Computed values

At the GGA-PBEsol level, InAl4N4As [I-4] shows a mean atomic volume of 13.3 Å³ per atom. At the r²SCAN level, orthorhombic MoP₂ [#36] (-0.8% (001) biaxial strain) shows an average DOS within approximately ±0.2 eV of the Fermi level of 0.152 states/eV per atom, a strain energy of 2.247 meV atom⁻¹ and an average of the two in-plane principal stresses (tension taken as positive) of -3.149 GPa. At the r²SCAN level, trigonal ordered Ga₀.₅Al₀.₅P₀.₅Sb₀.₅ [#156] ([0001]–[112̄0] shear strain: +2.25%) shows a strain energy of 1.222 meV atom⁻¹ and a stress in shear of 0.705 GPa. At the DFT-LDA level, tetragonal Y₂MgAl [#123] shows a mean atomic volume of 23.6 Å³ per atom. Experiment gives unstrained V2O5 (Pmmn) a smallest direct gap of 2.3 eV (powder, diffuse reflectance). According to HSE06+D3(BJ), β-V₂O₅ (-1% (001) biaxial strain) has a calculated min. direct gap of 3.152 eV. At the HISS level, a sheet of Hf3TiS8 shows a calculated min. direct gap of 2.007 eV. At the SOGGA level, ZrSe [P63/mmc] shows a c13 of 96.42 GPa, a c33 of 274.6 GPa, a c44 of 153.6 GPa, a Poisson's ratio (Voigt–Reuss–Hill average) of 0.238, a v_L (polycrystal) of 5.802 km/s and a v_t (polycrystal) of 3.403 km/s. At the rVV10 level, monoclinic V₂MoTe₆ [#12] ([100] axis strained uniaxially by -0.75%) (remark: doubtful) shows an average DOS within approximately ±0.2 eV of the Fermi level of 0.452 states/eV per atom. At the HSE level, rhombohedral ordered Hg₀.₂Mg₀.₈Se₀.₄Te₀.₆ [#160] ([112̄0] axis strained uniaxially by +1.6%) shows a calculated min. direct gap of 1.496 eV and a harmonic average of the effective mass of holes over crystal directions of 0.307 mₑ. At the r2SCAN+rVV10 level, trigonal MoSn₂S₂Se₄ [#156] (at a pressure of 3 GPa) shows a 589 nm reflectivity of 29.04 %, a n at 589 nm of 3.209, a k at 589 nm of 0.611, a n at 193 nm of 2.188 and a k at 193 nm of 2.345. According to AM05, tetragonal ordered NaIn₀.₅Ga₀.₅Se₂ [#82] has an E_f of -0.81 eV/atom. Experimentally, ZrO2 (P21/c) has a volume of 11.73 Å³/atom (298 K, diffraction). According to SevenNet-0 (machine-learned potential), anatase-type ZrO2 [I41/amd] has a mean atomic volume of 14.9 Å³ per atom. At the r²SCAN level, rhombohedral ReF₆ [#148] shows an average DOS within approximately ±0.2 eV of the Fermi level of 0.774 states/eV per atom, a degree of spin polarisation around E_F of 100 % and a largest local magnetic moment (spin contribution) of 0.554 Bohr magnetons. At the PET-OMat-S (machine-learned potential) level, monoclinic Pd₃Co₂In₂ [#12] (+3% (100) biaxial strain) shows a strain energy of 7.869 meV atom⁻¹ and an average of the two in-plane principal stresses (tension taken as positive) of 2.440 GPa. According to HSE, trigonal Hg₃Zn₃Se₄Te₂ [#156] has a calculated min. direct gap of 0.561 eV. At the r²SCAN level, BaY2Se3 [P-3m1] (P3m1 order with 17% unlike pairs) (remark: doubtful) shows a ΔE vs. C2/m order of 20.00 meV atom⁻¹. According to PET-MAD-S 1.6 (machine-learned potential), orthorhombic Si₄CSn₃ [#25] has a bulk modulus B of 71 GPa. At the GGA-PBEsol level, orthorhombic Fe₇Pt [#47] shows a mean atomic volume of 11.8 Å³ per atom. At the AM05 level, orthorhombic InBr [#63] (-3% (010) biaxial strain) shows a strain energy of 6.952 meV atom⁻¹ and an average of the two in-plane principal stresses (tension taken as positive) of -1.200 GPa. According to PET-OMat-S (machine-learned potential), PuAl2 [Cmmm] (remark: doubtful: it relaxed to a cell whose proportions differ from the given one's by over 8%) has a bulk modulus B of 61 GPa. According to r²SCAN, orthorhombic ordered Mg₀.₂₅Hg₀.₇₅Se₀.₅Te₀.₅ [#65] has a mean atomic volume of 25.9 Å³ per atom. At the PET-OMat-S (machine-learned potential) level, orthorhombic V₂Co₃ [#63] (remark: without LO-TO splitting) shows a top zone-centre optical mode of 283 cm⁻¹. According to r2SCAN+D3(BJ), orthorhombic SO₂ [#41] has an effective mass of electrons of 2.41 mₑ. At the DFT-LDA level, triclinic C₇H₅N₃S₆ [#2] shows a harmonic average of the effective mass of holes over crystal directions of 1.513 mₑ.